In4NPAs2 (space group I-4)
functional: GFN1-xTB (tight binding)
volume: 24.2 Å³/atom

Co2Si-type Ni2Ge, biaxial ε∥ = +1.5%, (010) plane
functional: PBE
volume: 12.2 Å³/atom

Ga2NP (space group P-3m1, #164)
functional: rev-vdW-DF2
volume: 13.3 Å³/atom

WTaCSi (space group C2/m, #12), biaxial ε∥ = +2.4%, (001) plane
functional: PBEsol
volume: 13.3 Å³/atom

TiNi (space group P-6m2)
functional: EAM (force field)
volume: 14.5 Å³/atom
experiment: TiNi (P21/m): volume = 13.64 Å³/atom (diffraction)

Cr4HfVC4 (space group C2/m)
functional: PET-OMat-S (machine-learned potential)
volume: 10.4 Å³/atom

SnNa4O3 (space group Cc, #9)
functional: PBEsol
volume: 16.7 Å³/atom

AlGaCO (space group R3m), at 10 GPa
functional: r2SCAN
volume: 11.2 Å³/atom

TiHfSr2O6 (space group P4/mmm, #123), -1.5% [100] uniaxial strain
functional: CHGNet 0.3.0+D3(BJ) (machine-learned potential)
volume: 12.9 Å³/atom

ordered Zr0.5Ti0.5N (space group P2/m, #10), +1.2% [001] uniaxial strain
functional: r2SCAN
volume: 10.9 Å³/atom

AlBN2 (space group P-3m1, #164)
functional: revPBE+D3(BJ)
remark: doubtful: it relaxed to a cell whose proportions differ from the given one's by over 8%
volume: 11.3 Å³/atom

TiHfO2S2 (space group Cmmm, #65)
functional: PBE
volume: 15.6 Å³/atom

B1 HfC, biaxial ε∥ = +1%, (001) plane
functional: PBEsol
volume: 12.4 Å³/atom

FeRb6Sb3 (space group P21/m, #11)
functional: PBE
volume: 41.3 Å³/atom

Si2CGe (space group P3m1, #156), -2.25% [0001] uniaxial strain
functional: PBE
volume: 15.3 Å³/atom

Sn2Pb3S5 (space group C2/m, #12)
functional: PET-MAD-S 1.6 (machine-learned potential)
volume: 26.0 Å³/atom

cubic HfO2 (space group Fm-3m)
functional: PBEsol
volume: 10.7 Å³/atom
experiment: volume = 11.15 Å³/atom (diffraction)

Ge2BiGa3Se8 (space group C222, #21)
functional: LDA
volume: 23.0 Å³/atom

Mg4S2SeTe (space group Cmmm, #65)
functional: PET-OMat-S (machine-learned potential)
volume: 20.9 Å³/atom

hcp Ir (space group P63/mmc), at 15 GPa
functional: PET-OMat-S (machine-learned potential)
volume: 14.0 Å³/atom
experiment: Ir (Fm-3m) at ambient pressure: volume = 14.15 Å³/atom (diffraction)

alpha-NaS
functional: AM05
volume: 23.0 Å³/atom
experiment: NaS (R-3m): volume = 26.23 Å³/atom (diffraction)

M'-TaYO4 (space group P2/c, #13), under an applied pressure of 5 GPa
functional: PBE
volume: 12.2 Å³/atom
experiment: TaYO4 (P2/c) at ambient pressure: volume = 12.21 Å³/atom (diffraction)

PtCoW2P2 (space group Pmn21, #31), biaxial ε∥ = -1%, (001) plane
functional: PBE
volume: 13.4 Å³/atom

BiNa3Se3 (space group P213, #198)
functional: PBE
volume: 26.3 Å³/atom